First-principles data

Crystal	Space group	Method	Remark	top zone-centre optical mode [cm⁻¹]	measured
Zn₂V₃O₈	C2/m	r2SCAN+U	without LO-TO splitting	723	-
RbTcF₈	P4/nmm	r²SCAN	without LO-TO splitting	646	-
příbramite (CuSbSe₂)	-	r2SCAN+rVV10	without LO-TO splitting	225	CuSbSe2 (Pnma): highest zone-centre phonon 223.1 cm⁻¹ (film, far-infrared FTIR)
Ba₃F₈	Cm	r²SCAN	has imaginary modes; without LO-TO splitting	442	-
Ca₂PtRhO₆	C2/m	r²SCAN	without LO-TO splitting	667	-
CuS2	Pnnm	r²SCAN	without LO-TO splitting	523	CuS2 (Pa-3): highest zone-centre phonon 512 cm⁻¹ (powder, Raman scattering in a diamond anvil cell)
PtOF₂	Pca2₁	r2SCAN+rVV10	without LO-TO splitting	715	-
TiFeRhGa	F-43m	r²SCAN	without LO-TO splitting	259	-
hexagonal CsMgPO₄·6H₂O	-	r2SCAN+rVV10	has imaginary modes; without LO-TO splitting	3378	-
SrLaCoO₄	Cmcm	r2SCAN+U	without LO-TO splitting	767	-
Ti₄C₃N	R-3m	r²SCAN	without LO-TO splitting	738	-
ZnRhF₅	C2/c	r²SCAN	without LO-TO splitting	621	-
LaAlSi₂	P-3m1	r²SCAN	without LO-TO splitting	378	-
Sr₂BN₂Cl	Pnma	r²SCAN	without LO-TO splitting	1762	-
BaMo(PO4)2	P-1	r2SCAN+U	without LO-TO splitting	1177	-
CaSnO₃	Imma	r²SCAN	without LO-TO splitting	753	-
alpha-eucryptite (LiAlSiO₄)	R3	r²SCAN	without LO-TO splitting	1057	-
KCuZnF₆	Imma	r²SCAN	has imaginary modes; without LO-TO splitting	559	-
YAB (YAl3(BO3)4)	R32	r²SCAN	without LO-TO splitting	1350	highest zone-centre phonon 1353 cm⁻¹ (powder, IR absorption in KBr)
YNi₄Si	Cmmm	r²SCAN	without LO-TO splitting	388	-
ε-FeSi	P2₁3	r²SCAN	without LO-TO splitting	461	highest zone-centre phonon 454 cm⁻¹ (cubic B20, single crystal, 4 K, far-infrared reflectivity)
IrPTe	P2₁/c	r²SCAN	without LO-TO splitting	425	-
x-Ca2SiO4	P21/c	r²SCAN	without LO-TO splitting	996	-
monoclinic V₂O₃	-	r2SCAN+U	without LO-TO splitting	651	-